Simulation summary

Q: What does PBEsol give for the (010) face of Na2PtTe2 in Cmc2_1, no. 36 (11.4 Å film)?
A: The electron affinity is 3.92 eV.

Q: What does r2SCAN give for the (010) surface of InGa2As2Sb in Cm (4.2 Å film)?
A: The surface energy is 0.47 J/m².

Q: What does PET-OMat-S (machine-learned potential) give for RbSc5Te8 in C2/m, no. 12?
A: The volume is 32.4 Å³ per atom.

Task: estimate the r2SCAN result for a C-for-O substitution (C_O) (next to 2 Ga and 1 Ta) in wolframite-type GaTaO4 in P2/c, no. 13 (12.5% C).
Answer: calculated widest gap near the Fermi level 2.068 eV and calculated gap between filled and empty levels 2.068 eV
Experiment gives undoped GaTaO4 (P2/c) a band gap of 4.61 eV (powder, diffuse reflectance).

Task: estimate the r2SCAN result for a neutral P vacancy (V_P) in ZrMnFeP2 in I-4m2, no. 119 (25-atom cell).
Answer: density of states within about 0.4 eV of the Fermi level 0.600 states/eV per atom, spin polarisation near the Fermi level -6.93 %, net spin moment of the cell 5.919 μB and largest spin moment on one atom 2.574 μB

Q: What does PBEsol give for an I-for-Te substitution (I_Te) (next to 1 Bi and 5 Sn) in Sn4BiTe5 in I4/m, no. 87 (1 in 15)?
A: The density of states within about 0.4 eV of the Fermi level is 0.432 states/eV per atom.

Task: estimate the LDA result for IrRh4Al5 in P4/mmm, no. 123 (remark: doubtful: it includes the strain energy of another functional's geometry).
Answer: formation energy -1.08 eV per atom

Task: estimate the LDA result for MnN in I4/m, no. 87.
Answer: density of states within about 0.2 eV of the Fermi level 0.713 states/eV per atom

Q: What does HSE06 give for Si substituting for As in Sc4AsS2 in P21/m (1 in 4)?
A: The substitution energy is 1.15 eV.

Task: estimate the HSE06 result for neutral Cu in an interstitial position (Cu_i) in Ag6TeO6 in R-3, no. 148 (26-atom cell).
Answer: calculated widest gap near the Fermi level 0.372 eV and calculated gap between filled and empty levels 0.000 eV

Q: What does r2SCAN give for a neutral Y vacancy (V_Y) in YScSe2 in R3m, no. 160 (28-atom cell, from the pure elements)?
A: The formation energy is 1.42 eV.

Task: estimate the rVV10 result for a 2D sheet of Hf2TaS4Se2 in C2/m, no. 12 (4 layers).
Answer: cleavage energy 0.42 J/m²

Q: What does PBEsol+DMFT give for Fe2B in I4/mcm, no. 140?
A: The largest lasting moment of a d shell in the paramagnet is 0.866 μB, the largest instantaneous moment of a d shell is 1.929 μB and the mass enhancement of the quasiparticles is 2.110.

Q: What does r²SCAN+D3(BJ)-ATM give for orthorhombic LaYO3 in Pnma, no. 62?
A: The volume is 15.2 Å³ per atom.

Task: estimate the HSEsol+SOC result for the (100) face of CuSn4 in P4/nbm, no. 125 (6.3 Å film).
Answer: calculated band gap 0.00 eV

Q: What does PET-OMat-S+D3(BJ) (machine-learned potential) give for a P-for-N substitution (P_N) in AgBC4N4 in P-43m, no. 215 (1 in 16)?
A: The substitution energy is 1.92 eV.

Task: estimate the PBEsol result for the (11-20) face of Ti2CoNi2Si4 in P3m1, no. 156 (3.8 Å film).
Answer: surface energy 2.15 J/m²

Task: estimate the PBEsol result for V substituting for Si in TaSi2 in P3112 (1 in 18).
Answer: density of states within about 0.4 eV of the Fermi level 0.354 states/eV per atom

Task: estimate the HSE06 result for a neutral Sr vacancy (V_Sr) in Sr2AlNbO6 in I4/m, no. 87 (40-atom cell) (remark: doubtful: a missing or small moment may come from starting with too little spin, or none).
Answer: calculated widest gap near the Fermi level 4.554 eV and calculated gap between filled and empty levels 0.000 eV

Q: What does HISS give for a (100)-oriented film of HfZrMo (about 8 Å thick, with Ti for the outermost Zr)?
A: The density of states within about 0.2 eV of the Fermi level is 0.809 states/eV per atom.

Task: estimate the r2SCAN result for a (11-20)-oriented film of Ba3Au (about 14 Å thick, with Ag for the outermost Au).
Answer: density of states within about 0.2 eV of the Fermi level 1.316 states/eV per atom

Task: estimate the PET-OMAD-S (machine-learned potential) result for Hf5N4 in R-3m.
Answer: formation energy -1.75 eV per atom

Task: estimate the HSE06 result for a neutral Sn vacancy (V_Sn) (site 3 of 3) in Ba2RhIr3Sn4 in P-4m2, no. 115 (30-atom cell, from the pure elements) (remark: doubtful: it includes the strain energy of another functional's geometry).
Answer: formation energy 3.30 eV

Task: estimate the r2SCAN result for the (110) face of Ta3Ru in Fm-3m, no. 225 (6.8 Å film).
Answer: mean distance to the nearest neighbour 2.715 Å, distance between the film's outermost nuclei 4.691 Å and shortest distance between two atoms 2.641 Å